Co2PdNi2 [R-3m, rhombohedral] by MACE-MPA-0 (machine-learned potential) -> cell volume per atom 12.0 Å3/atom
Ni2CuSn [Amm2, orthorhombic] by PET-OMat-S (machine-learned potential) -> cell volume per atom 13.3 Å3/atom; vs measured: Ni2CuSn (Fm-3m): volume = 13.05 Å³/atom (diffraction)
MgZn2O3 [Imm2, orthorhombic], under uniaxial strain of -2.4% in the [001] direction by rigid-ion Morse (force field) -> E_strained − E_unstrained 0.761 meV/atom, σ (uniaxial, tension positive) -0.785 GPa
LiAuTa2O6 [R3, rhombohedral], fixed LiAgTa2O6 cell by HSE03 -> calculated lowest direct bandgap 2.815 eV
ordered In0.125Ga0.875Se [P3m1, trigonal], (0001) in-plane biaxial strain of -1.5% by MACE-MPA-0+D3(BJ) (machine-learned potential) -> E_strained − E_unstrained 3.775 meV/atom, mean in-plane stress (negative in compression) -1.645 GPa
rocksalt zinc sulfide [Fm-3m, cubic] by LDA -> cell volume per atom 15.3 Å3/atom; vs measured: ZnS (4-layer polytype, P63mc): volume = 19.81 Å³/atom (diffraction)
HoPr3FeAl [F-43m, cubic] by GGA-PBE -> a 13.64 Å
TiMoSi2 [Pmm2, orthorhombic] by LDA -> cell volume per atom 14.1 Å3/atom
NaHgCl2 [P4/mmm, tetragonal] by PET-OMat-S (machine-learned potential) -> cell volume per atom 26.0 Å3/atom
W2Se3Te, sheet, +1.6% biaxial strain in its plane by GGA-PBE (remark: doubtful) -> conduction band minimum below the vacuum level 3.59 eV
Pb2HfZrO6 [P4/mmm, tetragonal] by r²SCAN (remark: doubtful: it includes the strain energy of another functional's geometry) -> formation energy -2.77 eV/atom
TiVO4 [I-4m2, tetragonal], initialized in the I-4m2 phase by GGA-PBE -> a 3.767 Å, unit-cell edge length c 9.566 Å, calculated density 3.984 g/cm³, mean NN distance 1.927 Å, shortest distance between vanadium and a neighbouring atom 1.919 Å
Li2PbSn [P4/mmm, tetragonal], under uniaxial strain of -1.5% in the [110] direction by vdW-DF-cx -> σ (uniaxial, tension positive) -0.610 GPa
RuNi [Cmmm, orthorhombic] by GGA-PBE -> calculated density 10.40 g/cm³, mean NN distance 2.557 Å, a 2.716 Å, lattice constant b 4.335 Å, unit-cell edge length c 4.333 Å, average distance from the Ni site to its 14 nearest neighbors 2.725 Å
Li3TaNb2O9 [Cmmm, orthorhombic] by LDA -> electron band mass 0.39 m0
Ge3Si3N8 [Pm], +1.6% biaxial strain in the (010) plane, other dimensions held by LDA -> electron band mass 0.41 m0
InGaSeS [P3m1], at 1 GPa by PBE+D3(BJ) -> cell volume per atom 24.6 Å3/atom
InAlAsSb [Pmm2, orthorhombic], at 2 gigapascals by GGA-PBE -> N(E) within ~0.2 eV of EF 0.382 states/eV per atom
CsAuBr2Cl [Cm, monoclinic], (100) in-plane biaxial strain of +2% by GGA-PBEsol -> cell volume per atom 32.5 Å3/atom
monoclinic hafnium oxide [P2_1/c, monoclinic] by LDA -> calculated lowest direct bandgap 4.012 eV; vs measured: smallest direct gap = 5.61 eV (monoclinic, powder, 300 K, diffuse reflectance)
calcite-type vanadium borate by HSE -> magnetization M 0.40 μB per atom; vs measured: saturation moment per atom = 0.362 μB (single crystal, static magnetisation)
MgCd4S4Se [I-4m2, tetragonal] by GGA-PBE (remark: doubtful: it includes the strain energy of another functional's geometry) -> formation energy -0.74 eV/atom
ordered HgS0.5Se0.5 [Amm2, orthorhombic] by rVV10 -> N(E) within ~0.2 eV of EF 0.412 states/eV per atom, mean Fermi speed 5.329 10⁵ m/s
Si5CGe4 [R3m], +1% biaxial strain in the (0001) plane by SevenNet-0 (machine-learned potential) -> E_strained − E_unstrained 1.091 meV/atom, mean in-plane stress (negative in compression) 0.884 GPa